Calculated properties

Q: What does HSE06 give for a Se_O center (site 2 of 4) in bronze-phase TiO2 (1 in 24)?
A: The a-axis length is 12.14 angstrom, the lattice constant b is 3.720 angstrom, the lattice constant c is 6.711 angstrom, the mean dopant-site bond length (CN = 2) is 2.324 angstrom and the change in average atomic volume is 2.805 %.

Task: estimate the PBEsol result for a C_N center in ULiN2 [#141] (1 in 16).
Answer: a-axis length 4.327 angstrom, lattice constant c 11.02 angstrom, mean dopant-site bond length (CN = 5) 2.238 angstrom and change in average atomic volume 0.223 %

Task: estimate the r²SCAN result for PtLaBN [#129].
Answer: a-axis length 3.838 angstrom and lattice constant c 7.859 angstrom
As measured, it has a = 3.824 Å.

Q: What does r²SCAN give for SnTi2HfS8 [#12]?
A: The a-axis length is 12.44 angstrom, the lattice constant b is 7.005 angstrom and the lattice constant c is 7.359 angstrom.

Task: estimate the r²SCAN result for a Bi_Sb center in PdCa6Sb2 [#189] (1 in 6).
Answer: a-axis length 8.345 angstrom, lattice constant c 4.537 angstrom, mean dopant-site bond length (CN = 9) 3.357 angstrom and change in average atomic volume 0.576 %

Task: estimate the r²SCAN result for NbTa3P4 [#25].
Answer: a-axis length 3.325 angstrom, lattice constant b 3.329 angstrom and lattice constant c 11.41 angstrom

Task: estimate the HSE06 result for La2ZnPtO6 [P21/c].
Answer: a-axis length 5.565 angstrom, lattice constant b 5.725 angstrom and lattice constant c 9.670 angstrom
In the lab, La2ZnPtO6 (P21/c) shows a = 5.594, b = 5.688 Å (X-ray powder Rietveld, on the paper's own axes).

Q: What does r²SCAN give for Zn7MgO8 [#121]?
A: The a-axis length is 4.554 angstrom and the lattice constant c is 18.20 angstrom.